Crystal  Space group  Case  Theory  Remark  Result  observed
ordered W₀.₅Mo₀.₅Se₂  P6̄m2  (0001) plane strained biaxially by -1%  GFN1-xTB (tight binding)  doubtful: it relaxed to a cell whose proportions differ from the given one's by over 8%  calculated lowest direct band-gap energy E_dir 1.387 eV  unstrained W0.5Mo0.5Se2 (alloy, P63/mmc): smallest direct gap = 1.6 eV (80 K, reflectance)
ordered Cd₀.₇₅Hg₀.₂₅Se₀.₇₅Te₀.₂₅  P3m1  -  Stillinger-Weber (force field)  -  volume 29 Å³ per atom  -
ordered Cd₀.₄Hg₀.₄Zn₀.₂Te  Imm2  -  DFT-LDA  without LO-TO splitting  highest-frequency Γ mode without LO–TO splitting 189 cm-1  -
W₂MnSi  Fm3̄m  -  GGA-PBEsol  not the ground state  mass density 13.74 g/cm^3; mean nearest-neighbour distance 2.606 Å; a-axis lattice constant 6.018 Å; ⟨d⟩ from the W site to its 8 NNs 2.606 Å  -